First-principles data

| crystal | symmetry | theory | remark | highest-frequency Γ mode without LO–TO splitting [cm^-1] | measured |
|---|---|---|---|---|---|
| Co2NiAgAl4 | Cmmm, no. 65 | DFT-PBEsol | without LO-TO splitting | 380 | - |
| Mg8Bi | I4/mmm, no. 139 | DFT-PBEsol | without LO-TO splitting | 227 | - |
| VRh4Pt4 | I4/mmm, no. 139 | DFT-PBEsol | without LO-TO splitting | 249 | - |
| CaYO4 | Cm, no. 8 | MACE-MPA-0 (machine-learned potential) | without LO-TO splitting | 935 | - |
| Cu2InAlS4 | I-42m, no. 121 | DFT-PBEsol | without LO-TO splitting | 448 | - |
| Ca2YZn3 | P4/mmm, no. 123 | DFT-PBEsol | without LO-TO splitting | 177 | - |
| Hf4GeSi | I422, no. 97 | PET-OMat-S (machine-learned potential) | without LO-TO splitting | 319 | - |
| HfZrBi | Pnma | DFT-PBEsol | without LO-TO splitting | 182 | - |
| Na3CrO4 | I-42m, no. 121 | PET-OMat-S (machine-learned potential) | without LO-TO splitting | 779 | - |
| Sc4Co | I4/m | PET-OMat-S (machine-learned potential) | without LO-TO splitting | 236 | - |
| Pt5Al | P-62m, no. 189 | DFT-PBEsol | without LO-TO splitting | 220 | - |
| Ti2MnFe | P4/mmm, no. 123 | DFT-r2SCAN | doubtful; without LO-TO splitting | 275 | - |
| TaAu5 | Amm2, no. 38 | DFT-r2SCAN | without LO-TO splitting | 145 | - |
| Ir2CoZn | I-4m2, no. 119 | PET-OMat-S (machine-learned potential) | without LO-TO splitting | 235 | - |
| BaOsF6 | R-3m | SevenNet-l3i5+D3(BJ) (machine-learned potential) | without LO-TO splitting | 609 | - |
| La2Rh2Au | Cmmm | MACE-MPA-0 (machine-learned potential) | without LO-TO splitting | 134 | - |
| FeNi3P2 | C2/c, no. 15 | DFT-PBEsol | doubtful: it relaxed to a cell whose proportions differ from the given one's by over 8%; without LO-TO splitting | 502 | - |
| La2AgAs | Cmcm, no. 63 | PET-MAD-S 1.6 (machine-learned potential) | without LO-TO splitting | 197 | - |
| Sc4BBr3Cl2 | C2/m, no. 12 | DFT-PBEsol | without LO-TO splitting | 555 | - |
| Sr4PbSe5 | I4/m, no. 87 | SevenNet-l3i5 (machine-learned potential) | without LO-TO splitting | 131 | - |
| Ca6PdAu5 | Cmmm, no. 65 | SevenNet-0 (machine-learned potential) | without LO-TO splitting | 178 | - |
| RhCo | I4_1/amd, no. 141 | PET-OMat-S (machine-learned potential) | without LO-TO splitting | 237 | - |
| IrPdSi2 | Pmc2_1, no. 26 | DFT-PBEsol | without LO-TO splitting | 423 | - |
| BPSe4 | I-4, no. 82 | PET-OMat-S (machine-learned potential) | without LO-TO splitting | 582 | - |
| BaRh2In | P6_3/mmc, no. 194 | PET-OMat-S (machine-learned potential) | without LO-TO splitting | 199 | - |
| Sr4CaO5 | I4/m, no. 87 | DFT-PBEsol | without LO-TO splitting | 369 | - |
| silver indium diselenide (AgInSe2) | P3m1, no. 156 | PET-OMat-S (machine-learned potential) | without LO-TO splitting | 203 | AgInSe2 (I-42d): highest zone-centre phonon = 219 cm⁻¹ (single crystal, polarised far-infrared reflectivity at room temperature) |
| Ti5Co4Al | P4/mmm, no. 123 | DFT-r2SCAN | doubtful: it relaxed to a cell whose proportions differ from the given one's by over 8%; without LO-TO splitting | 336 | - |
| MgHg2Te3 | Imm2, no. 44 | PET-MAD-S 1.6+D3(BJ) (machine-learned potential) | without LO-TO splitting | 252 | - |
| LiNbO3-type magnesium metatitanate | R3c, no. 161 | rigid-ion Morse (force field) | without LO-TO splitting | 822 | MgTiO3 (R-3): highest zone-centre phonon = 714 cm⁻¹ (powder, 293 K, Raman spectroscopy) |
| Ta3WMo2 | Cmmm, no. 65 | DFT-PBEsol | without LO-TO splitting | 228 | - |
| Ti2Ru3Sb2 | R3m | SevenNet-0 (machine-learned potential) | without LO-TO splitting | 195 | - |